Computed values

NbIr (Pmma, #51) by PBEsol => reflectance R at λ = 589 nm 55.95 %, 589 nm extinction coefficient 3.396, n at 193 nm 1.270, 193 nm extinction coefficient 2.636
VWAs2 (Pmc21) by HSE06 => DOS within ~0.2 eV of E_F 0.415 states/eV per atom
ilmenite-type zinc metatitanate, (0001) in-plane biaxial strain of +3%, no out-of-plane cell relaxation by r2SCAN => strain energy 27.87 meV/atom, half-trace of the in-plane stress tensor (compression negative) 13.77 GPa
BaAgAlF₆ (P312, #149) by PBEsol => average volume per atom 16 Å³/atom
CaCo₃SiGe₃O₁₂ (R-3, #148) by PBEsol => average volume per atom 9 Å³/atom
Ir4Rh4Zn4Al3Ge (P-42m) by optPBE-vdW => DOS within ~0.4 eV of E_F 0.239 states/eV per atom
TmZnSn (P63/mmc), on the lattice of TmZnAl by PBEsol => total magnetic moment per atom 0.4 μB per atom
Mg3Cd2ZnTe6 (P-4m2), +1.5% uniaxial strain along [001], other dimensions held by HSE12s => computed minimum direct band gap 2.325 eV
cesium hexafluororhenate(IV) (Cs₂ReF₆) (P-3m1, #164), ε_biax = +1.5% in the (0001) plane by PBEsol => maximum site-projected spin moment 2.458 μ_B, strain energy 0.702 meV/atom, half-trace of the in-plane stress tensor (compression negative) 0.663 GPa
TiReCo₄ (F-43m, #216) by PBEsol => total magnetic moment per atom 0.3 μB per atom
Sr₂ZrTaO₆ (Fm-3m, #225), uniaxial ε_[110] = -1.5%, ε_⊥ = 0 by PBEsol => DOS within ~0.2 eV of E_F 0.187 states/eV per atom, strain energy 2.756 meV/atom, applied uniaxial stress (σ > 0 for tension) -4.421 GPa
C₁₀H₈Br₂Fe (P2₁, #4), at a pressure of 3 GPa by r2SCAN+D3(BJ) => lattice parameter a 5.835 Å, unit-cell parameter b 9.609 Å, lattice constant c 7.435 Å, mass per unit volume 2.773 g cm⁻³, average nearest-neighbor distance 1.228 Å, shortest center-to-vertex distance in the Br coordination polyhedron 1.869 Å; vs lab value: C10H8Br2Fe (P21): a = 6.229, b = 10.024, c = 7.835 Å (single crystal, 100 K, single-crystal X-ray diffraction, on the paper's own axes)
Hf₃CdHg₂Ga₆ (C2/m, #12), at a pressure of 12 GPa by PBEsol => average volume per atom 16 Å³/atom
Li₈SF₆ (R-3, #148) by HSE12s => computed bandgap 6.5 eV
C₃₁H₁₉N₃ (Cc, #9), at a pressure of 3 GPa by RS-DDH => computed bandgap 3.7 eV
NaLiRaSnS₄ (I-4, #82) by PBEsol => optical transition energy (median) 5.824 eV
MgSc₂N (P6₃/mmc, #194) by vdW-DF => DOS within ~0.2 eV of E_F 1.035 states/eV per atom
sodium octafluorotantalate (Na₃TaF₈) (C2/c, #15), (100) in-plane biaxial strain of +2%, no out-of-plane cell relaxation by evGW0@r2SCAN => computed bandgap 10.0 eV
Co₇Ag (Fm-3m, #225) by PBEsol => computed bandgap 0.0 eV
La₄SeS₄ (C2/m, #12) by PBEsol => formation energy from the elements -2.1 eV/atom
Re4S2Se5Te (P3m1) by LDA => total magnetic moment per atom 0.0 μB per atom
MoPd5 (Cmmm) by MACE-MPA-0 (machine-learned potential) => lowest optical phonon frequency at Γ (imaginary shown as negative) 102.5 cm^-1
Ag₃Sn (P6₃/mmc, #194), ε_biax = +1.6% in the (10-10) plane by PBEsol => strain energy 3.145 meV/atom, half-trace of the in-plane stress tensor (compression negative) 1.727 GPa
rhombohedral BiAlO₃ (R3c, #161), ε_biax = -1% in the (11-20) plane by PBEsol => average volume per atom 11 Å³/atom